Simulation summary

At the GFN1-xTB (tight binding) level, ordered Ga0.5Al0.5P (space group P2_1/m) shows an atomic volume of 23.1 Å³ per atom.

At the r2SCAN level, Zr3C2 (space group P-3m1) (+1.5% biaxial strain in the (11-20) plane) shows an atomic volume of 16.1 Å³ per atom.

At the OFR2 level, SnPbS4 (space group P21/c) shows an atomic volume of 26.0 Å³ per atom.

At the MEAM (force field) level, VNi (space group P2_1/m) (+0.8% uniaxial strain along [010]) shows an atomic volume of 12.5 Å³ per atom.

At the LDA level, ordered Sn0.25Ge0.75S0.5Se0.5 (space group R3m) (-1.5% biaxial strain in the (0001) plane) shows an atomic volume of 21.0 Å³ per atom.

At the PBEsol level, LiNbIrGa (space group F-43m) shows an atomic volume of 14.1 Å³ per atom.

At the r2SCAN level, ordered In0.25Ga0.5Al0.25As (space group P3m1) shows an atomic volume of 24.2 Å³ per atom.

At the r2SCAN+rVV10 level, YAu2Ge2 (space group I4/mmm) shows an atomic volume of 19.5 Å³ per atom.

At the HISS+SOC level, chalcopyrite MgGeP2 (-1% biaxial strain in the (100) plane) shows an atomic volume of 21.5 Å³ per atom.

According to PBEsol, ordered MgSe0.5Te0.5 (space group R-3m) has an atomic volume of 22.9 Å³ per atom.

According to SevenNet-l3i5 (machine-learned potential), WRu3Ge4 (space group R3) has an atomic volume of 15.0 Å³ per atom.

At the r2SCAN+rVV10 level, Ba2CuNiO4 (space group C2/m) (-3% biaxial strain in the (001) plane) shows an atomic volume of 15.0 Å³ per atom.

At the r2SCAN+rVV10 level, TaGa (space group Cmmm) shows an atomic volume of 16.2 Å³ per atom.

At the r2SCAN level, Li2MgI4 (space group Cmmm) shows an atomic volume of 31.0 Å³ per atom.

At the HSE06 level, ordered W2CSi0.5Ge0.5 (space group P-6m2) shows an atomic volume of 13.0 Å³ per atom.

According to LDA, CaPdF6 (space group Fm-3m) has an atomic volume of 16.9 Å³ per atom. In the lab, CaPdF6 (R-3) shows a volume of 14.18 Å³/atom (diffraction).

At the rigid-ion Morse (force field) level, theta-Al2O3 shows an atomic volume of 8.9 Å³ per atom. When it is measured, the volume is 9.37 Å³/atom (diffraction).

At the r2SCAN+D3(BJ)-ATM level, Si5C3 (space group R3m) (-2% uniaxial strain along [0001]) shows an atomic volume of 12.2 Å³ per atom.

At the Hartree-Fock level, KLa2NbO6 (space group C2/m) shows an atomic volume of 16.5 Å³ per atom.

According to WC, Pb2SiO4 (space group I4/mmm) has an atomic volume of 12.7 Å³ per atom. When Pb2SiO4 (C2) is measured, the volume is 16.01 Å³/atom (diffraction).

At the LDA level, PdInSn (space group P42/mmc) shows an atomic volume of 21.5 Å³ per atom.

According to LDA, ZrTiTe6 (space group Pm) has an atomic volume of 27.1 Å³ per atom.

At the r2SCAN level, Sc2GaZr3N6 (space group C2/m) shows an atomic volume of 11.5 Å³ per atom.

According to rigid-ion Morse (force field), Mg6TiO8 (space group Fm-3m) (-0.75% uniaxial strain along [001]) has an atomic volume of 10.3 Å³ per atom.

According to HISS, Pd2Ga2Ge (space group P-3m1) has an atomic volume of 16.4 Å³ per atom.

According to PBEsol, ZnPdPtSi2 (space group C2) has an atomic volume of 15.8 Å³ per atom.

At the PET-OMat-S (machine-learned potential) level, BaAu2Ga2 (space group I4/mmm) (+0.75% uniaxial strain along [001]) shows an atomic volume of 24.1 Å³ per atom.

According to r2SCAN+rVV10, shcherbinaite (V2O5) (+1.5% biaxial strain in the (100) plane) has an atomic volume of 12.6 Å³ per atom. Experimentally, unstrained V2O5 (Pmmn) has a volume of 12.91 Å³/atom (diffraction).

At the HSE06 level, ordered Mg0.5Hg0.5Se0.75Te0.25 (space group P3m1) shows an atomic volume of 29.6 Å³ per atom.

At the PET-MAD-S 1.6 (machine-learned potential) level, Fr2K2OCl2 (space group I4/mmm) shows an atomic volume of 34.5 Å³ per atom.

At the vdW-DF-C09 level, Y2ZnNi3 (space group R-3m) shows an atomic volume of 15.4 Å³ per atom.

According to rSCAN, RhCu2 (space group P-3m1) has an atomic volume of 12.5 Å³ per atom.